First-principles data

PBEsol run on SnSi2(010) surface [Imm2], H-passivated thin film, t = 12.4 Å finished: computed band-gap energy = 0.54 eV
LDA run on GeBiSb3Te7 [P3m1], Bi_i^{0}, 36-atom simulation cell, with respect to the elemental phases (remark: doubtful: it includes the strain energy of another functional's geometry) finished: energy of formation = 1.87 eV
r2SCAN run on SnGe4C [P3m1], Sb_Sn, on 1 of 4 sublattice sites finished: density of states within about 0.4 eV of the Fermi energy = 0.178 states/eV per atom
LDA run on 4H-CdI2 [P63mc], sheet, 1 layer finished: E_vac − E_VBM = 6.35 eV
r2SCAN run on Mg2SnSe3 [Immm], Bi_Sn, on 1 of 5 sublattice sites finished: relative change in volume per atom = 0.601 %
PET-OMat-S (machine-learned potential) run on In4AlSb5 [R3m] finished: E_form = -0.11 eV/atom
PBEsol run on InGaNSb(11-20) surface [R3m], 7.8 Å thick film finished: E_vac − E_VBM = 4.49 eV
r2SCAN+D3(BJ) run on W3S3TeSe2 [Cm] finished: unit cell dimension a = 5.663 Å, lattice parameter b = 9.807 Å, cell length c = 6.763 Å, volumetric mass density = 8.585 g/cm3, mean nearest-neighbor separation = 2.472 Å, angle between the a and c axes of the conventional cell = 106.0 deg
PBEsol run on Hf3Ti2N5 [R-3m], neutral Hf vacancy (site 2 of 2), 40-atom cell, from the pure elements (remark: doubtful: it includes the strain energy of another functional's geometry) finished: energy of formation = 3.67 eV
PBE run on PtS2, Al_Pt in a sheet, Al doping level: 25% (remark: doubtful: the moment doesn't fit the electron count, so bands are partly filled on this k-mesh) finished: computed widest gap in the density of states around E_F = 1.302 eV, computed HOMO-LUMO gap = 0.000 eV
PBE run on NbNiAl2(100) surface [I-4m2], 7.6 Å thick film finished: surface energy per unit area = 1.81 J m⁻²
PBEsol run on TiNiGe2 [Pmn21] finished: atomic volume = 14.3 Å³ per atom
optB86b-vdW run on NiSi2P3 [Imm2], (010) surface, 11.1 Å film finished: density of states within about 0.2 eV of the Fermi energy = 0.434 states/eV per atom
PBE run on Ga4AlAs5 [Cm], (010) surface, 6.1 Å film (remark: doubtful) finished: computed direct band gap = 0.690 eV [expt.: Al0.2Ga0.8As (alloy, F-43m): band gap 1.76 eV (film, low temperature, -400 mV bias, photocurrent onset)]
r2SCAN+rVV10 run on SnMoSe2S2 [Pm] finished: density of states within about 0.4 eV of the Fermi energy = 0.248 states/eV per atom
PBEsol run on tetragonal BaTiO3, v_Ti^{0}, simulation box of 30 atoms finished: average outward relaxation of the first-neighbor shell around the defect = 0.179 Å, greatest distance moved by any host atom = 0.297 Å
PBE run on MnGa2S4, Bi substituting for Mn in a sheet, 1 in 4 (remark: doubtful) finished: E_vac − E_F = 5.40 eV
optB88-vdW run on ZnTiSb2 [R3m], sheet, 3 layers (remark: doubtful) finished: E_vac − E_CBM = 4.50 eV
SevenNet-0 (machine-learned potential) run on PtNiSi2(110) surface [Pmc2_1], 9.0 Å thick film finished: surface energy per unit area = 0.85 J m⁻²
r2SCAN+D3(BJ)-ATM run on chalcopyrite CdGeAs2 finished: computed direct band gap = 0.174 eV [expt.: band gap 0.53 eV]
rev-vdW-DF2 run on MoSeTe [P-6m2], As_Se, As doping level: 12.5% finished: unit cell dimension a = 3.428 Å, cell length c = 13.27 Å, mean dopant–neighbour distance over the 3 closest atoms = 2.559 Å, relative change in volume per atom = -1.292 %
PBE run on Si3CGe2 [P3m1], Sb_Si (next to 1 C), on 1 of 12 sublattice sites finished: density of states within about 0.4 eV of the Fermi energy = 0.161 states/eV per atom
LDA run on CrGaO3 [R3c], Ga_Cr^{0}, simulation box of 40 atoms finished: total magnetization of the cell = 21 μB, maximum site-projected spin moment = 3.026 μB
PBE+D3(BJ) run on Hf4ZrTi3S16 [P-3m1], Li_i^{0}, simulation box of 24 atoms finished: greatest distance moved by any host atom = 0.176 Å